We ran WC on the (110) surface of Pd-Sn compound Pd5Sn in Cmme (film 4.5 angstroms in thickness) and found that its calculated band gap is 0.00 eV. When the (101) surface of BaMn2Ge2 (barium manganese germanide) in I4/mmm (film 11.5 angstroms in thickness) is calculated with PBEsol+DMFT, the largest paramagnetic-state d-shell local moment at long times is 3.225 μB and the largest unscreened (instantaneous) d-shell local moment is 3.424 μB. We ran MACE-MPA-0 (machine-learned potential) on a neutral missing Si atom (site 6 of 11) in Ge4Si11C in Pm (32 atoms per supercell, pure elements as reference) and found that its energy of formation is 1.48 eV. When Ta replacing Mo in Ti-Mo-Ni compound Ti3Mo2Ni in P4/mmm (1 of 8 replaced) is calculated with hybrid DFT (HSE06), the density of states within about 0.4 eV of the Fermi energy is 0.813 states/eV per atom. When the Mg-Y-Sc-Co compound Mg6YSc3Co4 in Cm is calculated with DFT (PBEsol), the density of states within about 0.4 eV of the Fermi energy is 0.803 states/eV per atom and the enthalpy of mixing ΔH_mix from the Cmmm end members Mg3Y2Co2 and Mg3Sc2Co2 is 9.991 meV atom⁻¹. We ran DFT (LDA) on VSnS2Se2 in P-3m1 and found that its density of states within about 0.4 eV of the Fermi energy is 0.417 states/eV per atom, its spin polarization near the Fermi level is 23.44 % and its largest on-site spin moment is 0.746 μB. We ran WC on the (001) surface of BaIrIn2 in Cmcm (12.1 Å film) and found that its density of states within about 0.2 eV of the Fermi energy is 0.591 states/eV per atom. When Ba replacing Sr in tetragonal SrTiO3 in I4/mcm (1 of 8 replaced) is calculated with hybrid DFT (HSE06) (remark: doubtful), the calculated maximum gap around the Fermi energy is 3.333 eV and the calculated energy of the lowest unoccupied state relative to the highest occupied state is 3.333 eV. In experiments on undoped SrTiO3 (perovskite, I4/mcm), the band gap is 3.22 eV (single crystal, 8 K, photoluminescence). When Nb replacing In in In2S3 (indium sulfide) in R-3c (1 of 12 replaced) is calculated with PBEsol+DMFT, the largest paramagnetic-state d-shell local moment at long times is 1.121 μB and the largest unscreened (instantaneous) d-shell local moment is 1.944 μB. We ran DFT (PBEsol) on an isolated sheet of GaSe (gallium selenide) and found that its IP is 5.83 eV. We ran DFT (r2SCAN) on a neutral missing Ca atom in Ca2Pd9Sb4 (calcium palladium antimonide) in P-3m1 (45 atoms per supercell) and found that its average nearest-neighbor outward relaxation at the defect site is -0.261 Å and its maximum atomic displacement in the host lattice is 2.727 Å. When Te replacing Cl in KO2Cl in Cmcm (1 of 8 replaced) is calculated with r²SCAN+D3(BJ)-ATM, the substitution energy is -1.52 eV. We ran r²SCAN+rVV10 on Nb substituting for Pb in rock-salt PbTe in Fm-3m (1 in 16) and found that its total magnetic moment per cell is 3 μB and its largest on-site spin moment is 2.350 μB. We ran Stillinger-Weber (force field) on Zn3S2Te in P63mc and found that its wavenumber of the lowest-lying optical phonon at the Brillouin zone centre (negative if imaginary) is 35.63 1/cm. When the (001) surface of Pt-Ni-Cu compound Pt4NiCu4 in I4/mmm (film 3.7 angstroms in thickness) is calculated with DFT (r2SCAN) (remark: doubtful), the work function Φ is 5.15 eV. When the (11-20) surface of Cs2FeF6 in P-3m1 (6.1 Å film) is calculated with hybrid DFT (HSE06), the net spin moment is 0.44 Bohr magnetons per atom.